{"formula": "cubic SrSnO3", "sg": "Pm-3m", "case": "at 5 GPa", "xc": "MS2", "effective mass of electrons [m₀]": 0.22}
{"formula": "antifluorite Li2Te", "case": "at p = 0.5 GPa", "xc": "TASK", "effective mass of electrons [m₀]": 0.34}
{"formula": "wurtzite InP", "sg": "P63mc", "case": "-2% biaxial strain in the (11-20) plane", "xc": "PBE+D3", "effective mass of electrons [m₀]": 0.07, "expt.": "InP (P63mc): electron mass = 0.078 m_e (nanostructure, along c, magneto-photoluminescence up to 29 T)"}
{"formula": "Ca4SnPbO8", "sg": "P2/m", "case": "-1% biaxial strain in the (100) plane", "xc": "GGA-PBE", "effective mass of electrons [m₀]": 0.43}
{"formula": "monoclinic ordered Na3Ta0.5Nb0.5O8", "sg": "C2", "xc": "GGA-PBE", "effective mass of electrons [m₀]": 1.68}
{"formula": "Hf2ZrS6", "sg": "R-3", "case": "+2.25% biaxial strain in the (0001) plane", "xc": "GGA-PBE", "effective mass of electrons [m₀]": 0.72}
{"formula": "TaNbV2O10", "sg": "Pm", "case": "+1% biaxial strain in the (100) plane", "xc": "WC", "effective mass of electrons [m₀]": 1.20}
{"formula": "Sc2In2AlN5", "sg": "C2/m", "xc": "GGA-PBE", "effective mass of electrons [m₀]": 0.52}
{"formula": "InGa2Al3N6", "sg": "P3m1", "xc": "PBE+SOC", "effective mass of electrons [m₀]": 0.22}
{"formula": "B4N3P", "sg": "Pmm2", "xc": "LDA", "remark": "doubtful: the gap is so narrow that the bands may be inverted", "effective mass of electrons [m₀]": 0.28}
{"formula": "C5SiN8", "sg": "I-4", "xc": "GGA-PBE", "effective mass of electrons [m₀]": 0.74}
{"formula": "tetragonal Sr2TiSnO6", "sg": "P4/m", "case": "-1.5% (110) biaxial strain", "xc": "GGA-PBE", "effective mass of electrons [m₀]": 0.46}
{"formula": "rhombohedral ordered Sn0.5Ge0.5S0.5Te0.5", "sg": "R3m", "case": "+1.12% shear deformation between [1-100] and [0001]", "xc": "r2SCAN+rVV10", "effective mass of electrons [m₀]": 0.20}
{"formula": "orthorhombic K3TaNb2O9", "sg": "Cmmm", "case": "uniaxial strain ε = +1% along [010]", "xc": "GGA-PBEsol", "effective mass of electrons [m₀]": 0.39}
{"formula": "tetragonal ordered CsPbCl1.5I1.5", "sg": "P-4m2", "xc": "GGA-PBEsol", "effective mass of electrons [m₀]": 0.35}
{"formula": "tetragonal SrPbTi2O6", "sg": "P4mm", "xc": "PW91", "remark": "doubtful", "effective mass of electrons [m₀]": 0.66}
{"formula": "SrAl2ZrO6", "sg": "R32", "xc": "SCAN", "effective mass of electrons [m₀]": 1.44}
{"formula": "monoclinic ZnCd2WN4", "sg": "Pc", "case": "-1.5% (001) biaxial strain", "xc": "GGA-PBE", "effective mass of electrons [m₀]": 0.78}
{"formula": "willemite-II Si3N4", "sg": "I-43d", "case": "-0.5% biaxial strain in the (111) plane", "xc": "GGA-PBE", "remark": "doubtful", "effective mass of electrons [m₀]": 0.75, "expt.": "Si3N4 (amorphous): electron mass = 0.5 m_e (film, approximate value)"}
{"formula": "RbBiO2", "sg": "R-3m", "xc": "GGA-PBEsol", "effective mass of electrons [m₀]": 0.33}
{"formula": "monoclinic MgInSe2I", "sg": "P2/m", "xc": "PBE+D3(BJ)", "effective mass of electrons [m₀]": 0.14}
{"formula": "rhombohedral ordered Na0.5Li0.5BiF6", "sg": "R-3m", "xc": "GGA-PBE", "effective mass of electrons [m₀]": 1.07}
{"formula": "monoclinic SnSSe", "sg": "Cm", "case": "(001) plane strained biaxially by +2%, remaining dimensions unchanged", "xc": "LDA", "effective mass of electrons [m₀]": 0.38}
{"formula": "monoclinic HfMoO5", "sg": "Pm", "xc": "PW91", "remark": "doubtful", "effective mass of electrons [m₀]": 0.77}